DFT results

We ran PBEsol+D3(BJ) on Zn₃HgS₃Se (space group R3m) and found that its mean atomic volume is 20.9 Å^3/atom.

When Zr8Fe3Ni (space group P422) is calculated with PBEsol, the mean atomic volume is 18.0 Å^3/atom.

We ran PET-OMAD-S+D3(BJ) (machine-learned potential) on Ga₃Tl₃SeS₂Te₃ (space group P1) (at 3 GPa) and found that its mean atomic volume is 22.6 Å^3/atom.

We ran HSE06 on NiY (space group Cmcm) (remark: doubtful: it relaxed to a cell whose proportions differ from the given one's by over 8%) and found that its mean atomic volume is 20.0 Å^3/atom. When NiY (Pnma) is measured, the volume is 20.34 Å³/atom (diffraction).